[revPBE] Br₂CoCrS₂, 2D slab (remark: doubtful): electronic DOS in a window of about ±0.2 eV centered on the Fermi energy = 0.195 states/eV per atom, DOS spin polarization near EF = 46.53 %
[LDA] trigonal S₆Sn₂V [P3̄m1]: electronic DOS in a window of about ±0.2 eV centered on the Fermi energy = 0.305 states/eV per atom, DOS spin polarization near EF = 84.25 %, highest spin moment of any atom = 1.393 μB
[BLYP] WMoTe4, sheet: electronic DOS in a window of about ±0.2 eV centered on the Fermi energy = 0.173 states/eV per atom
[rev-vdW-DF2] monoclinic MoPtSe₄ [P2/m]: electronic DOS in a window of about ±0.2 eV centered on the Fermi energy = 0.609 states/eV per atom
[rSCAN] trigonal CoRh [P3m1], +1.2% biaxial strain in the (0001) plane: electronic DOS in a window of about ±0.2 eV centered on the Fermi energy = 1.137 states/eV per atom, mean Fermi speed = 3.221 10⁵ m/s, DOS spin polarization near EF = -21.41 %, highest spin moment of any atom = 2.047 μB
[PBE] breithauptite (NiSb) [P63/mmc]: electronic DOS in a window of about ±0.2 eV centered on the Fermi energy = 0.549 states/eV per atom, mean Fermi speed = 5.902 10⁵ m/s
[r2SCAN+rVV10] orthorhombic AuCu₂Sn [Amm2]: electronic DOS in a window of about ±0.2 eV centered on the Fermi energy = 0.271 states/eV per atom
[LDA] orthorhombic SrRuO₃ (SRO) [Imma], +1.5% biaxial strain in the (001) plane: electronic DOS in a window of about ±0.2 eV centered on the Fermi energy = 0.700 states/eV per atom, DOS spin polarization near EF = -13.53 %, highest spin moment of any atom = 1.066 μB [observed: SrRuO3 (Pnma): ordered moment 1.4 μB (for Ru, at a low temperature, by neutron diffraction, on a powder)]
[revTPSS] tetragonal C₂N₃Ti₅ [I4/mmm]: electronic DOS in a window of about ±0.2 eV centered on the Fermi energy = 0.327 states/eV per atom
[PBE] cubic O₃VY [Pm3̄m] (remark: not the ground state): electronic DOS in a window of about ±0.2 eV centered on the Fermi energy = 0.653 states/eV per atom, DOS spin polarization near EF = 45.23 %, highest spin moment of any atom = 0.756 μB, GH = 49.92 GPa, isotropic Young's modulus in the Voigt–Reuss–Hill (VRH) scheme = 133.5 GPa, C11 = 221.4 GPa [observed: O3VY (distorted perovskite, below 71 K, Pnma): ordered moment 1.6 μB (for V, neutron scattering)]
[r2SCAN] NbS₂ (niobium disulfide), 2D slab: electronic DOS in a window of about ±0.2 eV centered on the Fermi energy = 0.601 states/eV per atom
[PBEsol] Ni2InSb [Pmn21], -3% uniaxial strain along [010], other dimensions held: electronic DOS in a window of about ±0.2 eV centered on the Fermi energy = 0.339 states/eV per atom, E_strained − E_unstrained = 7.936 meV atom⁻¹, uniaxial stress (tension positive) = -5.227 GPa